We ran revTPSS on HfCrC2 (P4/mmm) (remark: not the ground state) and found that its total magnetic moment per atom is 0.42 Bohr magnetons per atom.

When Zn2CrFe3O8 (R-3m) is calculated with PBE+U, the total magnetic moment per atom is 0.14 Bohr magnetons per atom.

We ran r2SCAN on Li2GeVO4 (Pmn21) and found that its total magnetic moment per atom is 0.00 Bohr magnetons per atom.

When MnCoB2 (I-4m2) is calculated with PBE, the total magnetic moment per atom is 0.37 Bohr magnetons per atom. Experimentally, Co0.5Mn0.5B (alloy, Pnma) has a saturation moment per atom of 0.4245 μB (VSM).

When CrTi2HfN4 (P2/m) (under biaxial strain of +1.6% in the (001) plane, other dimensions fixed) is calculated with LDA, the total magnetic moment per atom is 0.13 Bohr magnetons per atom.

When AgCd2FeO4 (P2/m) is calculated with SCAN, the total magnetic moment per atom is 0.61 Bohr magnetons per atom.

When CsNiInF6 (Imma) is calculated with r2SCAN, the total magnetic moment per atom is 0.00 Bohr magnetons per atom.

When ZnCo (Pm-3m) is calculated with r2SCAN, the total magnetic moment per atom is 0.58 Bohr magnetons per atom.

We ran vdW-DF-C09 on Co7Cu (C2/m) and found that its total magnetic moment per atom is 1.40 Bohr magnetons per atom.

We ran PBEsol on K2NaFeF6 (Fm-3m) (with the lattice vectors of Rb2NaFeF6) and found that its total magnetic moment per atom is 0.50 Bohr magnetons per atom.

When Mn2NCl (P3m1) (antiferromagnetic order between adjacent (11-20) planes) is calculated with revTPSS, the total magnetic moment per atom is 0.00 Bohr magnetons per atom.

We ran PBE on CoPd3 (Pm-3m) (on the lattice of Pd3Ir) and found that its total magnetic moment per atom is 0.80 Bohr magnetons per atom. Experiment gives unstrained CoPd3 (phase not stated) a saturation moment per atom of 0.84 μB.

We ran LDA on MnFe5Ni6 (P4/mmm) (biaxial ε_∥ = -3%, (001) plane) and found that its total magnetic moment per atom is 1.19 Bohr magnetons per atom.

We ran r2SCAN on KNb2VO7 (Pmc21) and found that its total magnetic moment per atom is 0.18 Bohr magnetons per atom.

When NiO (R-3m) is calculated with revPBE, the total magnetic moment per atom is 0.00 Bohr magnetons per atom.

When Pd2MnO4 (I41/amd) is calculated with r2SCAN, the total magnetic moment per atom is 0.43 Bohr magnetons per atom.

When Sc2CrFeO6 (R3) is calculated with rev-vdW-DF2+U, the total magnetic moment per atom is 0.20 Bohr magnetons per atom.

When CdCl2-type nickel chloride (biaxial ε_∥ = -4.5%, (0001) plane) is calculated with B3LYP, the total magnetic moment per atom is 0.67 Bohr magnetons per atom.

When dhcp cobalt is calculated with LDA, the total magnetic moment per atom is 1.53 Bohr magnetons per atom. In the lab, Co (phase not stated) shows a saturation moment per atom of 1.72 μB (saturation, low temperature).

When LaMnSi2 (Cmcm) is calculated with PBE, the total magnetic moment per atom is 0.46 Bohr magnetons per atom. In the lab, it shows a saturation moment per atom of 0.45 μB (powder, 4.2 K, magnetisation extrapolated to infinite field).

We ran r2SCAN on cubic perovskite thallium manganese fluoride (remark: not the ground state) and found that its total magnetic moment per atom is 1.00 Bohr magnetons per atom.

We ran PBE on Fe3Pt3PdNi5 (Pm) (uniaxially strained by +1.5% along [100], zero transverse strain) and found that its total magnetic moment per atom is 1.19 Bohr magnetons per atom.

We ran PBEsol on nickel tantalate (P-1) (under biaxial strain of +2% in the (001) plane, other dimensions fixed) and found that its total magnetic moment per atom is 0.22 Bohr magnetons per atom.

We ran PBE+U on NaVO2 (C2/m) and found that its total magnetic moment per atom is 0.50 Bohr magnetons per atom.